First-principles data

* Ti$_3$SbO$_2$ (space group P$\bar{3}$m1), at 3 GPa: PBEsol+DMFT calculated band gap 0.0 eV
* Cd$_3$Hg$_3$S$_2$Se$_4$ (space group P3m1): M11 calculated band gap 4.8 eV
* MoSiO$_2$ (space group P3m1): HSE06 calculated band gap 0.0 eV
* CCl4 (space group I-42m): LDA+SOC calculated band gap 4.4 eV
* Al$_5$Ga$_3$N$_6$Sb$_2$ (space group Cm): PBEsol calculated band gap 0.0 eV
* Cu$_2$NbVO$_6$ (space group R3): HSE06 calculated band gap 1.9 eV
* NiAg$_2$Cu$_2$Al$_5$ (space group Cm): HSE03 calculated band gap 0.0 eV
* ZnIn2GeO6 (space group R3), -2.4% uniaxial strain along [0001]: vdW-DF-C09 calculated band gap 1.5 eV
* TaNbAs2 (space group Imm2), +2.4% biaxial strain in the (001) plane: HSE06 calculated band gap 0.0 eV
* C$_6$H$_4$BCl$_3$N$_2$S (space group C2/m): r2SCAN+D3(BJ)+SOC calculated band gap 2.1 eV
* MgHg$_3$Se$_4$ (space group C2/m): evGW0@r2SCAN calculated band gap 0.8 eV
* MgIrNiGa (space group F-43m): HSE06 calculated band gap 0.0 eV
* Hf$_2$Al$_2$C$_3$ (space group C2/m): r²SCAN calculated band gap 0.0 eV
* Cd$_2$Zn$_4$STe$_2$Se$_3$ (space group Cm): HSE06 calculated band gap 1.8 eV
* Li$_2$SiWO$_6$ (space group R3): PBE0+SOC calculated band gap 5.3 eV
* Ba$_2$PtCuAl$_4$ (space group Amm2): PBEsol calculated band gap 0.0 eV
* InBPSb (space group P$\bar{4}$m2): HSE06 calculated band gap 0.0 eV
* Cr$_3$FeCo$_4$ (space group I4/mmm): PBEsol (remark: doubtful) calculated band gap 0.0 eV
* SrMg$_2$Sb$_2$O$_8$ (space group R$\bar{3}$): HSE06 calculated band gap 3.7 eV
* RbB$_3$S$_5$ (space group P1), constrained to the KB$_3$S$_5$ lattice: LDA calculated band gap 2.4 eV
* Ca$_6$Cd$_2$N (space group Fm$\bar{3}$m), (111) plane strained biaxially by +1%: BEEF-vdW calculated band gap 0.0 eV
* FeNb2TeS5 (space group Cm): r2SCAN+rVV10 calculated band gap 0.0 eV
* Cd2Hg4Se3S3 (space group P1): M08-HX calculated band gap 3.0 eV
* C10H16N2S2 (space group P-1), at 1 GPa: HSE06+D3 calculated band gap 3.5 eV
* TiSn3S2Se4Te2 (space group P3m1), on the lattice of TiMo3S2Se4Te2: HSE06+D3(BJ) calculated band gap 0.0 eV
* PbO (space group Fm-3m), on the lattice of BaO: r2SCAN0 calculated band gap 1.4 eV; vs expt.: unstrained PbO (α-PbO litharge, tetragonal, P4/nmm): band gap 1.92 eV
* C$_{10}$F$_8$ (space group P2$_1$/c), ε_[010] = +1.6%, uniaxial: HSE06+D3(BJ) calculated band gap 4.1 eV
* In$_2$F$_3$ (space group C2/m): HSE06 calculated band gap 2.0 eV
* Ta$_2$NiSi$_3$ (space group Fmmm), constrained to the Zr$_2$NiSi$_3$ lattice: vdW-DF2 calculated band gap 0.0 eV
* WMoS$_3$Se, two-dimensional structure, uniaxial ΔL/L$_0$ = +2% along the in-plane direction orthogonal to a shortest lattice vector: WC calculated band gap 1.5 eV
* hcp Ar (space group P6$_3$/mmc), at 1 GPa: HSE06+D3 calculated band gap 10.4 eV; vs expt.: Ar (Fm-3m) at ambient pressure: band gap 14.2 eV (exciton series limit in absorption and reflection)
* CdHg$_3$Mg$_4$S$_2$Se$_6$ (space group Cm), ε_[010] = -1%, uniaxial: rSCAN calculated band gap 0.7 eV